Computed values

In<sub>5</sub>Ga<sub>3</sub> (space group C2/m) / DFT (PBEsol) / E<sub>form</sub> 0.05 eV/atom
CdSnO3 (space group R32) / DFT (PBEsol) / stiffness matrix element C33 203.8 GPa / stiffness matrix element C44 48.78 GPa / VRH Poisson's ratio 0.356 / longitudinal sound velocity v<sub>l</sub> (polycrystalline) 5.505 km s⁻¹ / polycrystalline shear wave velocity 2.605 km s⁻¹ / elastic-constant Debye temperature T<sub>D</sub> 372.4 K; vs experiment: CdSnO3 (perovskite structure, Pnma): longitudinal speed of sound 6.33 km/s (polycrystal), transverse speed of sound 3.38 km/s (polycrystal)
Ta<sub>2</sub>Rh (space group I4/mcm), at the lattice parameters of Zr<sub>2</sub>Rh / BLYP / density of states N(E) averaged over approximately E<sub>F</sub> ± 0.2 eV 1.088 states/eV per atom
TiGeSi (space group P2), at 8 GPa / r2SCAN meta-GGA (remark: doubtful) / density of states N(E) averaged over approximately E<sub>F</sub> ± 0.4 eV 0.326 states/eV per atom
ZrTiSi2 (space group Pmn21) / DFT (PBE) / density of states N(E) averaged over approximately E<sub>F</sub> ± 0.2 eV 0.306 states/eV per atom
Al<sub>2</sub>SeS, 2D sheet / HSE06 hybrid DFT / calculated band gap E<sub>g</sub> 2.82 eV
rock salt potassium chloride (space group Fm-3m) / PET-OMat-S (machine-learned potential) / mean atomic volume 32.5 Å3/atom; vs experiment: volume 30.94 Å³/atom (diffraction)
MnPtSb (space group P4<sub>2</sub>/mmc) / DFT (PBEsol) / net magnetization 1.46 μB/atom; vs experiment: MnPtSb (C1_b half-Heusler, F-43m): saturation moment per atom 1.33 μB
MnZn<sub>2</sub>O<sub>3</sub> (space group Cm), at the lattice parameters of CoZn<sub>2</sub>O<sub>3</sub> / DFT (PBEsol) (remark: doubtful) / largest atomic spin magnetic moment 4.167 μB
CsSnCl2Br (space group P4/mmm), +2% biaxial strain in the (001) plane / r2SCAN meta-GGA / out-of-plane strain normal to (001) -0.610 %
IGZO (InGaZnO<sub>4</sub>) (space group R3m), (0001) biaxial strain, ε = +2% / mBJ / calculated band gap E<sub>g</sub> 2.87 eV; vs experiment: unstrained InGaZnO4 (phase not stated): band gap 3.4 eV
GaTaO4 (space group Cmc21), +2% biaxial strain in the (010) plane / DFT (PBE) / calculated direct gap E<sub>g</sub>,dir 2.539 eV
Sc<sub>2</sub>CuS<sub>3</sub>Se (space group P-6m2), +1.5% uniaxial strain parallel to [11-20] / DFT-LDA / mean atomic volume 20.1 Å3/atom
rock-salt ScN (space group Fm-3m), +0.5% uniaxial strain along [001] / optB88-vdW / mean atomic volume 11.4 Å3/atom; vs experiment: unstrained ScN (Fm-3m): volume 11.39 Å³/atom (diffraction)
Cd<sub>2</sub>InGa<sub>3</sub>O<sub>8</sub> (space group R-3m), biaxially strained by +2.4% in the (0001) plane, cell otherwise fixed / DFT (PBEsol) / E<sub>strained</sub> − E<sub>unstrained</sub> 13.77 meV/atom / mean in-plane normal stress in the tension-positive convention 7.633 GPa
NbZr<sub>3</sub>O<sub>8</sub> (space group Pmmm) / MACE-MPA-0 (machine-learned potential) / mean atomic volume 11.2 Å3/atom